DFT results

HfTi2TaSi4 in Pmmm, at 16 GPa / DFT-PBEsol / volume per atom 13.9 Å³ per atom
WMo2VS8 in Imm2, #44, -2.4% (010) biaxial strain / DFT (LDA) / volume per atom 16.0 Å³ per atom
Cu4O3 in I4_1/amd, #141, +3.6% (001) biaxial strain / DFT (LDA) / volume per atom 11.8 Å³ per atom; vs measured: unstrained Cu4O3 (I41/amd): volume 12.09 Å³/atom (diffraction)
MgZn4O5 in R3m, #160, -1.5% (0001) biaxial strain / DFT-PBE / volume per atom 12.1 Å³ per atom
CdHgTe2 in P3m1, at 1 GPa / DFT-PBE / volume per atom 35.8 Å³ per atom
ScAlN2 in P4/mmm, #123 / DFT-PBEsol / volume per atom 9.9 Å³ per atom
VWS4 in Cm, #8 / PBE+D3(BJ) / volume per atom 16.7 Å³ per atom
CaBi2SnO6 in R-3, -1.5% biaxial strain in the (0001) plane / PBE+D3(BJ) / volume per atom 15.0 Å³ per atom
Tm5Mn6Co13C6 in P6/mmm / DFT-PBE / volume per atom 11.8 Å³ per atom
Cd3Zn3C2S2 in Cmm2, #35 / DFT-PBE / volume per atom 18.0 Å³ per atom
SrBaTi2O6 in P4/mmm, #123, +1% (001) biaxial strain / DFT-PBEsol / volume per atom 12.3 Å³ per atom
Li7Mn4CoO12 in C2, #5 / DFT-PBEsol (remark: not the ground state) / volume per atom 8.3 Å³ per atom
Ru3IrO8 in Cmmm, #65, -2% (010) biaxial strain / GFN1-xTB (tight binding) / volume per atom 10.6 Å³ per atom
Zr2TiNiSi4 in Pm, #6, under uniaxial strain of -1% in the [010] direction / DFT (r2SCAN) / volume per atom 15.4 Å³ per atom
wurtzite lithium iodide / DFT-PBE / volume per atom 33.6 Å³ per atom; vs measured: LiI (Fm-3m): volume 27.00 Å³/atom (diffraction)
CsCdN3O6 in R3, #146 / DFT-PBEsol / volume per atom 14.6 Å³ per atom; vs measured: volume 14.77 Å³/atom (diffraction)